First-principles data

tungsten trioxide in Pbca
functional: r²SCAN
volume: 13.7 Å3/atom
measured: WO3 (P21/c): volume = 13.24 Å³/atom (diffraction)

Ag2GeNiO4 in Pmm2, +1% biaxial strain in the (001) plane
functional: PET-OMat-S (machine-learned potential)
remark: doubtful: it relaxed to a cell whose proportions differ from the given one's by over 8%
volume: 12.0 Å3/atom

MnTiO3 in R3c, +1.5% biaxial strain in the (0001) plane
functional: GGA-PBE
volume: 11.0 Å3/atom
measured: unstrained MnTiO3 (R-3): volume = 10.89 Å³/atom (diffraction)

MnO3Zr in R-3
functional: PET-OMat-S (machine-learned potential)
volume: 12.7 Å3/atom

TaNb2N3 in Immm
functional: MACE-MPA-0 (machine-learned potential)
volume: 11.2 Å3/atom

C2SiW in R3m, +1.5% uniaxial strain along [0001]
functional: GGA-PBEsol
volume: 11.6 Å3/atom

KOTeTi in Pmm2
functional: GGA-PBE
volume: 27.6 Å3/atom

TaRe in Cmmm, +1% uniaxial strain along [010]
functional: PET-OMat-S (machine-learned potential)
volume: 16.5 Å3/atom